First-principles data

| Crystal | Symmetry | Functional | Result | measured |
|---|---|---|---|---|
| NbVF6 | R-3 | r2SCAN+U | net moment 0.4 μB/atom | - |
| HfOS | P2₁3 | r2SCAN+rVV10 | energy of formation -2.9 eV/atom | - |
| hexagonal CsCdBr₃ | - | r²SCAN | energy of formation -1.5 eV/atom | formation enthalpy = -743 kJ/mol, or -1.54 eV/atom (powder, 298.1 K, solution calorimetry) |
| ZrNbGe (zirconium niobium germanide) | P4/nmm | r²SCAN | net moment 0.0 μB/atom | - |
| Dy2PtAl6Si4 | R-3m | GGA-PBE | volume 20 Å³/atom | volume = 19.37 Å³/atom (293 K, diffraction) |
| Sr₂FeAlO₅ (strontium iron aluminum oxide) | Ima2 | r2SCAN+U | largest atomic moment 3.92 μB; magnetisation 0.00 T; lead of parallel spins over the best other order -197 meV per magnetic atom | - |
| AlTeI | P2₁/m | r2SCAN+rVV10 | net moment 0.0 μB/atom | - |
| AlSbO3 | C2/m | GGA-PBE | density 3.80 g/cm³; energy above competing phases -18 meV/atom; cohesive energy 5.25 eV/atom | - |